compound, symmetry, system, theory, remark, calculated band gap [eV], expt.
BiSbSeTe2, -, 2D slab, HSE03, -, 1.05, -
Ga2AlBN2As2, Pm, periodic 1/1 multilayer, HSE06, -, 0.00, -
PtPdSiGe, Pmc2_1, periodic 1/1 multilayer, optB86b-vdW, -, 0.00, -
Ag2InSn, P2/m, periodic 3/3 multilayer, PBE, -, 0.00, -
bismuth antimonide (BiSb), P2_1/m, periodic 2/2 multilayer, PBE, -, 0.00, -
CoCuIn, P3m1, -, SCAN, -, 0.00, -
CsTaSe3, P6_3mc, -, r2SCAN, -, 0.27, -
BiSbSTe2, -, "2D slab, bilayer, 0° twist, Te atop Sb", HSE06@PBE, -, 0.89, -
ordered In0.5Al0.25Ga0.25As0.5P0.5, Pmm2, periodic 1/1 multilayer, GW (G₀W₀@PBE), -, 1.32, -
ordered CdTe0.25S0.25Se0.5, P3m1, periodic 2/2 multilayer, PBE+D3(BJ), doubtful: so small a gap may close between the k-points, 0.02, -
NbMoSe2S2, P3m1, periodic 4/4 multilayer, optB88-vdW, -, 0.00, -
CuCoNiGe2, Pm, periodic 4/4 multilayer, r2SCAN, -, 0.00, -
H2CaCdO2Cl2, P3m1, 2 + 2 superlattice, PBE, -, 2.75, -
ZrSnGeSiO8, Pm, 2 + 2 superlattice, PBEsol, -, 1.86, -
Li2TaNbO6, R3, 1 + 1 superlattice, GW (G₀W₀@PBE), -, 5.13, -
WGe2, I4/mmm, -, r2SCAN, -, 0.00, -
TiWAl4, F-43m, -, PBEsol, -, 0.00, -
zinc blende Si0.5Ge0.5, F-43m, periodic 1/1 multilayer, RPBE, -, 0.64, "Si0.5Ge0.5 (alloy, amorphous): optical gap 1.45 eV (film, hydrogenated a-Si,Ge:H, about 50 at.% Ge, glow discharge, Tauc plot)"
ordered BaZr0.5Ti0.5O3, P4/mmm, periodic 1/1 multilayer, GW (G₀W₀@PBE), -, 3.37, "BaZr0.5Ti0.5O3 (alloy, Pm-3m): band gap 3.3 eV (diffuse reflectance)"
CrPI, -, "2D slab, bilayer, 0° twist, P at the hollow site", LDA, -, 0.00, -
InGaTe2, -, sheet, LDA, -, 1.20, -
SiGeS4, Pccm, 1 + 1 superlattice, HSE06@PBE, -, 3.26, -
La2MnCoSi2, P-4m2, -, BLYP, -, 0.00, -
indium zinc sulfide (ZnIn2S4), -, 2D slab, r2SCAN+D3(BJ), -, 0.00, -